Simulation summary

GGA-PBEsol run on BaSrHf2O6 (Imm2) finished: formation energy = -3.42 eV per atom
GGA-PBEsol run on W2Ti (Cmmm) (remark: doubtful: it includes the strain energy of another functional's geometry) finished: formation energy = -0.03 eV per atom
r²SCAN run on SnGe2Si3N8 (Pm) finished: formation energy = -0.56 eV per atom
WC run on InAl2Ga3N6 (P31m) finished: formation energy = -0.94 eV per atom
GGA-PBE run on ThCr2Si2-type BaRu2As2 (I4/mmm) finished: formation energy = -0.67 eV per atom
SevenNet-0 (machine-learned potential) run on RbCsTeSe4 (Cm) (remark: doubtful: it relaxed to a cell whose proportions differ from the given one's by over 8%) finished: formation energy = -0.66 eV per atom
GGA-PBE run on NiFe (P-6m2) (remark: doubtful: it includes the strain energy of another functional's geometry) finished: formation energy = 0.02 eV per atom
GGA-PBE run on Sn8AuNi (C222) finished: formation energy = -0.09 eV per atom
GGA-PBE run on MoWSe3Te (C2/m) (remark: doubtful: it includes the strain energy of another functional's geometry) finished: formation energy = -0.44 eV per atom
rSCAN run on Li2GeTeO6 (R3) (remark: doubtful: it includes the strain energy of another functional's geometry) finished: formation energy = -1.78 eV per atom
GGA-PBE run on SnZnS3 (R3c) finished: formation energy = -0.40 eV per atom
optB88-vdW run on BAs (P63/mmc) (remark: doubtful: it includes the strain energy of another functional's geometry) finished: formation energy = 0.38 eV per atom
RPBE run on Ta2VNbO10 (Amm2) (remark: doubtful: it includes the strain energy of another functional's geometry) finished: formation energy = -2.51 eV per atom
GGA-PBEsol run on GaBi3Br3 (Pm-3m) finished: formation energy = -0.27 eV per atom
PET-OMat-S (machine-learned potential) run on PdPtSi2 (Pmc21) finished: formation energy = -0.60 eV per atom
GGA-PBE run on In2Ni4Zr2CdMg (Amm2) (remark: doubtful: it includes the strain energy of another functional's geometry) finished: formation energy = -0.25 eV per atom
vdW-DF-cx run on Ta2ZrC3 (Immm) (remark: doubtful: it includes the strain energy of another functional's geometry) finished: formation energy = -0.87 eV per atom
GGA-PBEsol run on geversite (PtSb2) finished: formation energy = -0.50 eV per atom [experiment: formation enthalpy = -161 kJ/mol (at 298 K, by direct synthesis calorimetry)]
r²SCAN run on ordered Si0.5Ge0.3Sn0.2 (R3m) finished: formation energy = 0.10 eV per atom
AM05 run on PbSrO3 (Imma) finished: formation energy = -1.70 eV per atom [experiment: PbSrO3 (Pnma): formation enthalpy = -949.4 kJ/mol (powder, 298.15 K, isoperibol solution calorimetry in 6M HCl)]
GGA-PBEsol run on Sc3CdAg2Sn3 (Amm2) finished: formation energy = -0.48 eV per atom
GGA-PBE run on Al8TaNb2Ti (Cm) (remark: doubtful: it includes the strain energy of another functional's geometry) finished: formation energy = -0.34 eV per atom
PET-OMat-S (machine-learned potential) run on Ge2Bi2S5 (Cm) finished: formation energy = -0.26 eV per atom
RPBE run on ZnMgGe2O6 (R3) finished: formation energy = -1.66 eV per atom
GGA-PBE run on Hf2TaS5Se (Cm), sheet, 1 layer (remark: doubtful: it includes the strain energy of another functional's geometry) finished: formation energy = -1.36 eV per atom
optB88-vdW run on Cd2Zn2S3Se (Cm) finished: formation energy = -0.80 eV per atom
PBE+D3(BJ) run on In4Te2SeS, atomically thin sheet (remark: doubtful: it includes the strain energy of another functional's geometry) finished: formation energy = -0.31 eV per atom
GGA-PBEsol run on Co3Cu (Pm-3m) (remark: doubtful: it includes the strain energy of another functional's geometry) finished: formation energy = 0.15 eV per atom
rVV10 run on hexagonal CdSe (remark: doubtful: it includes the strain energy of another functional's geometry) finished: formation energy = -0.50 eV per atom [experiment: formation enthalpy = -34.6 kcal/mol (wurtzite, 298 K)]
PET-OMAD-S+D3(BJ) (machine-learned potential) run on ordered Bi2Se0.5S2.5 (Pm) finished: formation energy = -0.49 eV per atom
LDA run on ordered Ta0.5Nb0.5Sb (Imm2) finished: formation energy = -0.12 eV per atom
GGA-PBE run on cinnabar-type CdTe finished: formation energy = -0.35 eV per atom [experiment: CdTe (zincblende, F-43m): formation enthalpy = -22.1 kcal/mol]